Simulation summary

compound; space group; case; theory; remark; mean atomic volume [A^3/atom]; expt.
zinc-blende BrCu; -; +1% (111) biaxial strain; PBE; -; 24; unstrained BrCu (F-43m): volume = 23.09 Å³/atom (diffraction)
spinel Co₂O₄Si; -; -1.5% (001) biaxial strain; SevenNet-l3i5 (machine-learned potential); -; 10; unstrained Co2O4Si (Pnma): volume = 10.57 Å³/atom (diffraction)
Co₂Fe₂NiPd; P4/mmm, #123; -; PBE; -; 12; -
TbTe₂; P4/nmm, #129; +1.5% (001) biaxial strain; PBEsol; -; 29; -
beta-tin Si; -; -; MACE-MPA-0 (machine-learned potential); -; 15; Si (Fd-3m): volume = 20.02 Å³/atom (300 K, diffraction)
Si₄TaW; C2/m, #12; -1.5% strain applied along the [100] axis; SevenNet-l3i5 (machine-learned potential); -; 14; -
K₆MnTe₄; P6₃mc, #186; spins antiparallel between neighbouring (0001) planes; PBEsol; -; 38; K6MnTe4 (P63mc): volume = 39.30 Å³/atom (diffraction)
Ga₂Nb; P6₂22, #180; -; PET-MAD-S 1.6 (machine-learned potential); -; 17; -
epsilon-NTa; P-62m, #189; -1% (0001) biaxial strain; PBEsol; -; 11; unstrained NTa (P-62m): volume = 11.34 Å³/atom (diffraction)
BiSb; Fm-3m, #225; -; PBEsol; -; 31; -
ordered Ge₀.₅Si₀.₅O₂; Fmmm, #69; -; rigid-ion Morse (force field); -; 20; -
FeSe; P4/nmm; -; r2SCAN+rVV10; doubtful; 18; volume = 19.66 Å³/atom (295 K, diffraction)
GdKO₆Sn₂; P4/mmm, #123; -; PBEsol; -; 13; -
CoIr₂Ru₂; R3m, #160; +4.5% strain applied along the [0001] axis; PBEsol; -; 14; -
Cd₆S₃Se₂Te; Cm, #8; -; Stillinger-Weber (force field); -; 27; -
C₂GeTa; P6₃mc, #186; -; PBE; -; 14; -
BaO₂Pt; R-3m, #166; -; PBE; -; 24; -
HgN₂Si; R3m, #160; -; PBEsol; -; 12; -
Cd₂PbS₃; Imm2, #44; -; PBE; -; 30; -
Ag₆InSn; P4/mmm, #123; -; MACE-MPA-0 (machine-learned potential); -; 19; -
MoNi; Pm-3m, #221; -; vdW-DF-cx; -; 13; -
Ru3NiSi8; Pmmm; -; PBE; -; 15; -
InN₃Sc₂; C2/m, #12; 44% unlike-species pairs, C2/m ordering; PBE; -; 12; -
TaO2H; P4/mmm; -; SevenNet-0 (machine-learned potential); -; 15; -
INaPb₂Se₆; Fm-3m, #225; -; PBE; -; 30; -
B1 CaTe; -; -; PET-OMAD-S (machine-learned potential); -; 31; volume = 31.93 Å³/atom (diffraction)
zinc-blende Si₀.₅Ge₀.₅; F-43m, #216; -; revTPSS; -; 22; -
CuPt-ordered In₀.₅Ga₀.₅Sb; R3m, #160; +1.5% (0001) biaxial strain; r2SCAN; -; 33; -
YNi2B2C; I4/mmm; -1% biaxial strain in the (001) plane; PET-OMat-S (machine-learned potential); -; 11; -
AgCo₂Ta; P4/mmm, #123; -; PET-OMat-S (machine-learned potential); -; 14; -
BiSe₃; P4/mmm, #123; -; PBE+D3(BJ); -; 25; -
Sc3SnC; Pm-3m; -; r2SCAN; -; 19; -